compound  symmetry  case  theory  remark  resistivity ρ at 300 K [micro-ohm cm]  measured
MoTa2Nb  F-43m  in the NbW2Mo lattice  r²SCAN  -  9  -
MgLaNi4  F-43m  -  r²SCAN  -  21  -
AlNi4La  Cmmm  -  GGA-PBEsol  -  18  -
In2TiZr3C2  P3m1  -  GGA-PBEsol  -  14  -
GaZn2Pd4Mg  P4/mmm  -  GGA-PBEsol  -  5  -
BaMgCu2Si2  P-3m1  -  GGA-PBEsol  -  24  -
PtMg2Sr  R3m  -  r²SCAN  -  19  -
Y4HfRu  P4/mmm  on the lattice of Sc4HfRu  GGA-PBEsol  -  50  -
Sn3CuSr2  Cm  -  GGA-PBEsol  -  97  -
LaYSi2  Amm2  -  r²SCAN  -  49  -
CaCuZn2  R3m  -  r²SCAN  -  12  -
AlTi4C2S  P-6m2  -  r²SCAN  -  17  -
Ba3Ca  Cmmm  -  GGA-PBEsol  -  60  -
Al3RuNb2  R-3m  -  r²SCAN  -  48  -
B1 tantalum carbide  -  (110) in-plane biaxial strain of +1.6%  GGA-PBEsol  -  17  unstrained TaC (Fm-3m): resistivity 25 μΩ cm (298 K)
AlTi4N2S  P-6m2  in the Ti4AlC2S lattice  r²SCAN  -  40  -
Al4NiPt2Cu  Cmmm  -  GGA-PBEsol  -  15  -
VW3CN3  Amm2  on the lattice of NbW3CN3  r²SCAN  -  28  -
AlPtCuMg  F-43m  -  GGA-PBEsol  -  7  -
V2Mo  Fmmm  -  r²SCAN  -  12  -
AlRuMo6C4  P-6m2  in the Ti6RuAlC4 lattice  GGA-PBEsol  doubtful  93  -
SrAgIn2Sn  I4mm  -  r²SCAN  -  16  -
SrBa3  Pm-3m  -  GGA-PBEsol  -  84  -
Mo2SiP  P4mm  -  r²SCAN  -  17  -
CoAuIn3  P3m1  at 6 GPa  r²SCAN  -  9  -
Zn2WTi3  P4/mmm  -  r²SCAN  -  37  -
MoTa3Si2C2  P3m1  -  r²SCAN  -  32  -
Al2Ti  Cmcm  in the MoAl2 lattice  r²SCAN  -  21  -
TiV2Mo  F-43m  -  r²SCAN  doubtful  43  -
CuZr6P2  P-62m  -  GGA-PBEsol  -  68  -
AlGa2Pt2  P-3m1  -  GGA-PBEsol  -  10  -
hcp hafnium  -  (10-10) in-plane biaxial strain of -0.5%  GGA-PBEsol  -  30  unstrained Hf (P63/mmc): resistivity 33.1 μΩ cm (polycrystal, 293 K, handbook value)